Simulation summary

Task: estimate the DFT-LDA result for CrZnO2 (space group No. 166).
Answer: magnetization M 0.65 μ_B/atom

Task: estimate the r2SCAN meta-GGA result for FeRh2In (space group No. 123) (FM configuration).
Answer: magnetization M 1.08 μ_B/atom

Q: What does DFT (PBEsol) give for Mo3Co3Ag2 (space group No. 25)?
A: The magnetization M is 0.38 μ_B/atom.

Q: What does DFT (PBEsol) give for Ca2OsBiO6 (space group No. 148) ((0001) in-plane biaxial strain of -1%)?
A: The magnetization M is 0.29 μ_B/atom.

Q: What does r2SCAN meta-GGA give for Cu2MnGa (space group No. 225) (up-up-down-down antiferromagnetic order)?
A: The magnetization M is 0.00 μ_B/atom.

Task: estimate the r2SCAN meta-GGA result for Fe14CoNi (space group No. 139) ((001) in-plane biaxial strain of +1%).
Answer: magnetization M 2.45 μ_B/atom

Task: estimate the HSE12s result for cubic perovskite SrNiO3 (remark: doubtful).
Answer: magnetization M 0.00 μ_B/atom

Task: estimate the HLE16 result for Cu2CoI4 (space group No. 42).
Answer: magnetization M 0.00 μ_B/atom

Q: What does DFT (PBEsol) give for TaNi7 (space group No. 225)?
A: The magnetization M is 0.13 μ_B/atom.

Task: estimate the DFT (PBEsol) result for TiMnPt2 (space group P4/mmm) (on the lattice of ZrMnPt2) (remark: doubtful).
Answer: magnetization M 0.71 μ_B/atom

Task: estimate the HSE06 hybrid DFT result for Mo6Co7 (space group R-3m).
Answer: magnetization M 1.12 μ_B/atom

Q: What does r2SCAN meta-GGA give for Ba2CuOsO6 (space group I4/m)?
A: The magnetization M is 0.23 μ_B/atom.

Q: What does PBEsol+SOC give for MnNi7 (space group P-6m2)?
A: The magnetization M is 0.93 μ_B/atom.

Task: estimate the r2SCAN meta-GGA result for MnSbS2Br (space group No. 12) ((001) in-plane biaxial strain of -3%).
Answer: magnetization M 1.00 μ_B/atom

Q: What does HSE12s give for L10 NiFe (space group No. 123)?
A: The magnetization M is 1.99 μ_B/atom.
As measured, Fe0.5Ni0.5 (alloy, Fm-3m) has a saturation moment per atom of 1.65 μB (magnetisation).

Task: estimate the rev-vdW-DF2 result for Zn2SbV3O8 (space group No. 166) (remark: not the ground state).
Answer: magnetization M 0.42 μ_B/atom

Q: What does DFT (PBEsol) give for Mn3FeHg2Al2 (space group No. 69)?
A: The magnetization M is 1.33 μ_B/atom.

Task: estimate the optB88-vdW result for MnFe8Co3Pd4 (space group No. 99).
Answer: magnetization M 1.70 μ_B/atom

Q: What does r2SCAN meta-GGA give for Hf4WMn5 (space group No. 123)?
A: The magnetization M is 0.25 μ_B/atom.

Q: What does DFT (PBEsol) give for MnAl (space group No. 123) (+1.5% axial strain in the [110] direction)?
A: The magnetization M is 1.13 μ_B/atom.

Task: estimate the DFT (PBEsol) result for CoPt3 (space group No. 129).
Answer: magnetization M 0.53 μ_B/atom
As measured, Co0.25Pt0.75 (Pm-3m) has a saturation moment per atom of 0.7 μB.

Q: What does r2SCAN meta-GGA give for tetragonal ZnV2O4 ((100) in-plane biaxial strain of +2%)?
A: The magnetization M is 0.00 μ_B/atom.

Q: What does r2SCAN meta-GGA give for KMoOsO6 (space group No. 149) (remark: doubtful: two programs disagree under PBEsol)?
A: The magnetization M is 0.33 μ_B/atom.

Task: estimate the r2SCAN meta-GGA result for Nb2CrMn3Ir6 (space group No. 12) (remark: doubtful: it relaxed to a cell whose proportions differ from the given one's by over 8%).
Answer: magnetization M 1.26 μ_B/atom

Q: What does r2SCAN meta-GGA give for CsRb2RhO4 (space group No. 119) (-1% axial strain in the [001] direction)?
A: The magnetization M is 0.25 μ_B/atom.

Task: estimate the r2SCAN meta-GGA result for MnN (space group No. 139) ((100) in-plane biaxial strain of -2%).
Answer: magnetization M 0.00 μ_B/atom

Q: What does HSE06 hybrid DFT give for UAg2Si2 (space group No. 129)?
A: The magnetization M is 0.57 μ_B/atom.

Task: estimate the r2SCAN+D3(BJ) result for W3VS7Te (space group No. 156) (magnetic moments reversed on every other (10-10) plane).
Answer: magnetization M 0.00 μ_B/atom

Q: What does r2SCAN meta-GGA give for BaLaFe2O6 (space group No. 123)?
A: The magnetization M is 0.85 μ_B/atom.

Task: estimate the WC result for RbCoGaF6 (space group P-31c).
Answer: magnetization M 0.33 μ_B/atom

Q: What does r2SCAN-L give for VIn2AlO6 (space group No. 146)?
A: The magnetization M is 0.20 μ_B/atom.

Q: What does DFT (PBEsol) give for CsCrSO6 (space group P312) (on the lattice of CsMoSO6)?
A: The magnetization M is 0.11 μ_B/atom.